Calculated properties

* copper cadmium germanium sulfide (Cu2CdGeS4) (#31), at 12 GPa: WC calculated band gap 0.9 eV; vs experiment: Cu2CdGeS4 (orthorhombic wurtzite-like, Pmn21) at ambient pressure: band gap 2.05 eV (quoted from earlier experiment)
* BeZnSe2 (#26): DFT (LDA) calculated band gap 2.1 eV
* Y2S2Se (#12): MACE-MPA-0+D3(BJ) (machine-learned potential) bulk elastic modulus 45 GPa
* BaPd5 (F-43m): DFT-PBEsol heat of formation -0.1 eV atom⁻¹
* LaRuZn4 (#216): OFR2 DOS within ~0.2 eV of EF 0.610 states/eV per atom
* NaNCO (#160), -2.4% biaxial strain in the (0001) plane: SevenNet-0 (machine-learned potential) ΔE vs. the undeformed cell 2.347 meV/atom, mean in-plane stress σ∥ (positive = tensile) -1.109 GPa
* Bi2TeO6 (#64), +2% uniaxial strain along [010]: MACE-MPA-0 (machine-learned potential) mean atomic volume 14 Å³/atom
* CaGa4O7 (#15), +1.5% shear strain between [100] and [010]: GFN1-xTB (tight binding) ΔE vs. the undeformed cell 0.221 meV/atom, shear stress τ 0.358 GPa
* VTi2SiC4 (#156): PET-OMat-S (machine-learned potential) shear modulus (VRH average) 64.16 GPa, Young's modulus E in the Hill approximation 171.5 GPa, elastic modulus C11 278.1 GPa, elastic modulus C12 128.0 GPa, elastic modulus C13 134.0 GPa, elastic modulus C33 229.7 GPa
* Sc2FeRuCo4C2 (I4/mmm): DFT-PBEsol heat of formation -0.3 eV atom⁻¹
* A15 Zr3Au (Pm-3n), +1.5% biaxial strain in the (111) plane: EAM (force field) ΔE vs. the undeformed cell 0.151 meV/atom, mean in-plane stress σ∥ (positive = tensile) 0.036 GPa
* Cu2HgSiSe2Te2 (#40): PET-MAD-S 1.6 (machine-learned potential) shear modulus (VRH average) 21.45 GPa, Young's modulus E in the Hill approximation 57.04 GPa, frequency of the highest optical mode at Γ in the computed cell 360.2 cm^-1, energy difference ΔE with respect to the Fmm2 ordered configuration 35.80 meV/atom, νH 0.329, longitudinal wave velocity of the polycrystalline aggregate 3.660 km s⁻¹
* Hf5Ni4Ge (#123): PET-OMat-S (machine-learned potential) (remark: without LO-TO splitting) maximum zone-center phonon frequency (no LO-TO splitting) 187 cm^-1
* ErTlS2 (R-3m): DFT-PBEsol mean atomic volume 25 Å³/atom; vs experiment: volume 25.41 Å³/atom (diffraction)
* FePt2Ni (#10): DFT (r2SCAN) magnetic moment per atom 1.1 μB/atom
* ordered Cs0.5Rb1.5CuSn (#6): DFT-PBEsol DOS within ~0.2 eV of EF 0.708 states/eV per atom
* ZrAg6Al (#123): hybrid DFT (HSE06) calculated band gap 0.0 eV
* TiFeN (#129): DFT-PBEsol mean atomic volume 10 Å³/atom
* ordered HfSi1.5Ge0.5 (#38): PET-OMAD-S (machine-learned potential) bulk elastic modulus 129 GPa
* Ti3Cu4 (I4/mmm): BEEF-vdW DOS within ~0.2 eV of EF 0.508 states/eV per atom, spin polarisation in the vicinity of the Fermi level -3.07 %, maximum spin magnetic moment on a single atom 0.341 μ_B; vs experiment: ordered moment 0.17 μB (single crystal, for Ti, 5 K, single-crystal neutron diffraction)
* PtNi7 (#187), -2.4% biaxial strain in the (0001) plane: hybrid DFT (HSE06) (remark: doubtful: the cells may be in different spin or electronic states, so their differences needn't come from the stated change) magnetic moment per atom 0.8 μB/atom
* Ag3ScGa2Se6 (#82): PET-MAD-S 1.6 (machine-learned potential) elastic modulus C44 15.33 GPa, νH 0.388, longitudinal wave velocity of the polycrystalline aggregate 3.619 km s⁻¹, S-wave velocity of the polycrystalline material 1.549 km s⁻¹, Debye temperature derived from elastic moduli 176.5 K
* MnFe3PdNi5 (#25): BEEF-vdW mean atomic volume 12 Å³/atom
* BaTa2Sb2O11 (#8): DFT-PBEsol effective mass of electrons 0.53 m0
* COTe (#160), -1% uniaxial strain along [11-20]: HSE06+D3 (remark: doubtful: the differences between the cells may be largely numerical noise or rounding) lowest ω_opt(Γ) (< 0 if imaginary) 68.31 cm^-1
* Ti5Mo4Al (P4/mmm): MACE-MPA-0 (machine-learned potential) elastic modulus C11 207.6 GPa, elastic modulus C12 99.10 GPa, elastic modulus C13 107.4 GPa, elastic modulus C33 157.9 GPa, elastic modulus C44 -0.39 GPa
* ordered Sn0.5Ge0.5S0.5Se1.5 (#11), +4.5% biaxial strain in the (100) plane, other dimensions held: MACE-MPA-0+D3(BJ) (machine-learned potential) ΔE vs. the undeformed cell 35.94 meV/atom, mean in-plane stress σ∥ (positive = tensile) 4.925 GPa
* LaMoO4 (#88): DFT-PBEsol heat of formation -2.7 eV atom⁻¹
* Na3Ag3Zn2NiO6 (#157): PET-OMat-S (machine-learned potential) lowest ω_opt(Γ) (< 0 if imaginary) 31.91 cm^-1
* cubic CaVO3, on the lattice of SrVO3: DFT-PBEsol (remark: doubtful) maximum spin magnetic moment on a single atom 0.278 μ_B
* Y3TaO7 (#63): hybrid DFT (HSE06) longest O bond length in the first coordination shell 2.358 angstrom
* ScTa5 (#189), at 1 GPa: HSEsol+SOC DOS within ~0.2 eV of EF 0.788 states/eV per atom